Simulation summary

Compound  Space group  measured  Theory  Enthalpy of formation [eV/atom]
SrAuF  P4/nmm, no. 129  -  HSEsol  -2.27
ZrCo2  R-3m, no. 166  ZrCo2 (Fd-3m): formation enthalpy = -107 kJ/mol (298 K, direct synthesis calorimetry)  r²SCAN  -0.20
Na2C2O4  Immm  Na2C2O4 (P21/c): formation enthalpy = -1318 kJ/mol (298 K)  HSE  -1.57
NaBaFe2O6  P4/mmm, no. 123  -  r²SCAN  -1.74